Calculations on SrCu2GeS4 [P3221] with SevenNet-l3i5 (machine-learned potential) yield an atomic volume of 21.1 A^3/atom. When SrCu2GeS4 (P32) is measured, the volume is 20.81 Å³/atom (diffraction).
With r2SCAN, we obtain for BaCaScTiO6 [F-43m] (using the BaSrScTiO6 cell parameters) a mean NN distance of 2.152 Å and a mean distance d_avg of the 12 nearest atoms from the Ca site of 2.861 Å.
Calculations on tetragonal PtS (-0.75% (001) biaxial strain) with rSCAN yield a hole conductivity effective mass (directional harmonic mean) of 0.422 mₑ, a strain energy of 1.224 meV per atom and an average in-plane stress (tensile positive) of -1.306 GPa.
Calculations on Hf4GaGeB2 [P-6m2] with PET-MAD-S 1.6 (machine-learned potential) yield an atomic volume of 17.1 A^3/atom.
With PBEsol, we obtain for Co2NiCu2 [C2/m] (-2% uniaxial strain along [010]) a magnetization M of 0.73 μB/atom.
With PBEsol, we obtain for BaGeTeO6 [P-6c2] a CBM effective mass of 0.50 mₑ.
Calculations on CS2 [P42/mnm] with rMGGAC yield a calculated electronic band gap of 3.44 eV.
With PBEsol, we obtain for KNaMnH6 [I-4m2] a magnetization M of 0.33 μB/atom.
Calculations on Co6GaAl5 [Cmmm] with PBEsol (remark: without LO-TO splitting) yield an ω_max(Γ) of 407 cm^-1.
With BEEF-vdW, we obtain for PtNi4 [Immm] a magnetization M of 0.58 μB/atom.
Calculations on Ta2MnSe4 [C2/m] (magnetic configuration: parallel) with LDA yield an atomic volume of 18.9 A^3/atom.
Calculations on YCoGa5 [P4/mmm] with PET-OMat-S (machine-learned potential) yield an atomic volume of 17.5 A^3/atom.
Calculations on Cs2LiCoF6 [P-3m1] with HSE06 (remark: doubtful: the run may have ended in a false, metastable or unconverged electronic or spin state) yield a highest spin magnetic moment among all atomic sites of 0.000 Bohr magnetons.
Calculations on Fe2Co7Pt3 [Cm] (-3% (001) biaxial strain) with PBEsol yield an atomic volume of 11.5 A^3/atom.
With rev-vdW-DF2, we obtain for PbSi4C [P3m1] an electronic DOS in a window of about ±0.4 eV centered on the Fermi energy of 0.197 states/eV per atom.
With HSE06, we obtain for Mn6FeInO2 [Fm-3m] a calculated electronic band gap of 0.00 eV.
With r2SCAN+rVV10, we obtain for PtPdNiSi3 [Pm] an electronic DOS in a window of about ±0.4 eV centered on the Fermi energy of 0.253 states/eV per atom.
With rev-vdW-DF2, we obtain for HfTaSnSe6 [Cm] (at 1.5 GPa) an atomic volume of 23.6 A^3/atom.
Calculations on BSe [R-3m] (at 1 GPa) with LDA yield a hole conductivity effective mass (directional harmonic mean) of 0.552 mₑ.
Calculations on a 2D sheet of AlSe (under an in-plane biaxial strain of -1%) with MACE-MPA-0 (machine-learned potential) yield a lowest ω_opt(Γ) (< 0 if imaginary) of 61.39 cm^-1.
Calculations on C4N5O3 [P-1] (at a pressure of 4.5 GPa) with rVV10 yield an atomic volume of 9.9 A^3/atom.
With r2SCAN, we obtain for SnReTe4 [P2/m] (remark: doubtful: it includes the strain energy of another functional's geometry) a ΔE_f of 0.01 eV/atom.
With HSE06, we obtain for Pd6AuCu2Sn3 [Pmmm] (-2.25% biaxial strain in the (010) plane) an atomic volume of 15.7 A^3/atom.
With HSE06+D3(BJ), we obtain for W4S4Te3Se [Cm] a calculated minimum vertical band gap of 0.477 eV.
Calculations on Ta4Nb3 [I4/mmm] with PBEsol yield a ΔE_f of 0.00 eV/atom.
With HSE06, we obtain for W5Co [Cmmm] (remark: doubtful) an atomic volume of 15.2 A^3/atom.
Calculations on Cd2Zn3Se3Te2 [R3m] with Stillinger-Weber (force field) yield a modulus of rigidity (Hill average) of 26.22 GPa, a Hill-averaged Young's modulus of 68.56 GPa, a stiffness matrix element C11 of 101.0 GPa, a stiffness matrix element C12 of 44.33 GPa, a stiffness matrix element C13 of 37.43 GPa and a stiffness matrix element C33 of 94.72 GPa.
Calculations on MnNiCl6 [P-31m] with rev-vdW-DF2 yield a magnetization M of 0.62 μB/atom.
Calculations on SnSi7C2Ge6 [R3m] (+0.8% (0001) biaxial strain) with BEEF-vdW yield an atomic volume of 20.2 A^3/atom.
Calculations on Y2InGaAl3P7 [Cm] with r2SCAN yield a ΔE_f of -0.73 eV/atom.
Calculations on NaLiCuF6 [P-31c] with PBEsol yield a density of 3.167 g cm⁻³, a mean NN distance of 1.907 Å, a unit cell dimension a of 5.043 Å and a lattice parameter c of 9.876 Å.
Calculations on Zn3Hg2STe4 [R3m] with vdW-DF3-opt2 yield a ΔE_f of -0.26 eV/atom.